With r²SCAN+SOC, we obtain for the (001) face of CsVS2 (No. 15) (10.3 Å thick layer) a largest on-site spin moment of 2.054 Bohr magnetons and a largest absolute orbital contribution to an atom's magnetic moment of 0.027 Bohr magnetons.

Calculations on FePd2Ni5 (No. 139) with HSE12s (remark: doubtful: the cells may be in different spin or electronic states, so their differences needn't come from the stated change) yield a largest on-site spin moment of 3.696 Bohr magnetons.

With DFT-r2SCAN, we obtain for Pt replacing Mg in normal spinel MgAl2O4 (substituted fraction x = 1/8) (remark: doubtful) a largest on-site spin moment of 1.122 Bohr magnetons.

Calculations on W replacing Mg in ilmenite-type MgSiO3 (substituted fraction x = 1/14) with DFT-r2SCAN (remark: doubtful: two programs disagree under PBEsol) yield a largest on-site spin moment of 1.096 Bohr magnetons.

With DFT-HSE06, we obtain for BaLu2NiO5 (No. 71) a largest on-site spin moment of 1.704 Bohr magnetons.

Calculations on VAl4O7 (No. 63) with DFT-PBEsol yield a largest on-site spin moment of 2.275 Bohr magnetons.

With DFT-HSE06, we obtain for the (001) face of Cr2TeO6 (No. 136) (18.3 Å thick layer) a largest on-site spin moment of 2.609 Bohr magnetons.

With DFT-PBEsol, we obtain for Bi substituting for Si in ε-FeSi (P213) (1 in 16) a largest on-site spin moment of 0.271 Bohr magnetons.

Calculations on FeGeOSe (Pca21) with BEEF-vdW (remark: not the ground state) yield a largest on-site spin moment of 3.456 Bohr magnetons.

Calculations on a neutral Ga vacancy defect (site 4 of 6) in Ga3NPAs (No. 156) (cell size N_atoms = 36) with r²SCAN+D3(BJ) yield a largest on-site spin moment of 0.799 Bohr magnetons.

With DFT-PBEsol, we obtain for Ca3RuO6 (No. 148) a largest on-site spin moment of 1.126 Bohr magnetons.

Calculations on a neutral F vacancy defect (site 1 of 2) in LiH2AsOF6 (No. 74) (cell size N_atoms = 44) with DD-RSH-CAM (remark: doubtful: differences from other cells or methods may come from unequal k-meshes, smearings or other settings) yield a largest on-site spin moment of 0.187 Bohr magnetons.

Calculations on Ti2BrI5 (No. 38) with DFT (LDA) yield a largest on-site spin moment of 0.496 Bohr magnetons.

With HSEsol, we obtain for the (100) face of SrCoNiP2 (No. 119) (3.8 Å thick layer) a largest on-site spin moment of 1.245 Bohr magnetons.

Calculations on BaFeS2O8 (P-3) with SOGGA11 yield a largest on-site spin moment of 3.651 Bohr magnetons.

With PBEsol+SOC, we obtain for the (110) surface of Hf2FePtSb2 (I-42d) (6.6 Å film) a largest on-site spin moment of 1.082 Bohr magnetons and a largest absolute orbital contribution to an atom's magnetic moment of 0.040 Bohr magnetons.

Calculations on K2NaCuF6 (No. 225) with DD-RSH-CAM (remark: not the ground state) yield a largest on-site spin moment of 1.515 Bohr magnetons.

Calculations on D03 Fe3Ge with DFT-r2SCAN yield a largest on-site spin moment of 2.696 Bohr magnetons. As measured, Fe3Ge (Pm-3m) has an ordered moment of 2.2 μB (for Fe, by magnetisation measurements).

Calculations on Cu3NiV4O14 (No. 1) with AM05 (remark: doubtful: the run may have ended in a false, metastable or unconverged electronic or spin state) yield a largest on-site spin moment of 1.449 Bohr magnetons.

With DFT-HSE06, we obtain for the (100) face of paramontroseite VO2 (4.6 Å thick layer) a largest on-site spin moment of 0.855 Bohr magnetons.

With DFT-r2SCAN, we obtain for double perovskite Ca2FeSbO6 (remark: not the ground state) a largest on-site spin moment of 4.070 Bohr magnetons.

Calculations on Mg2Cr2Fe4B7C (No. 12) (well-separated dopants) with DFT-r2SCAN yield a largest on-site spin moment of 1.690 Bohr magnetons.

With DFT-PBEsol, we obtain for the (001) face of CuTa2O6 (No. 2) (11.9 Å thick layer) (remark: not the ground state) a largest on-site spin moment of 0.620 Bohr magnetons.

Calculations on SrV2O5 (No. 11) with r²SCAN+rVV10 yield a largest on-site spin moment of 0.765 Bohr magnetons.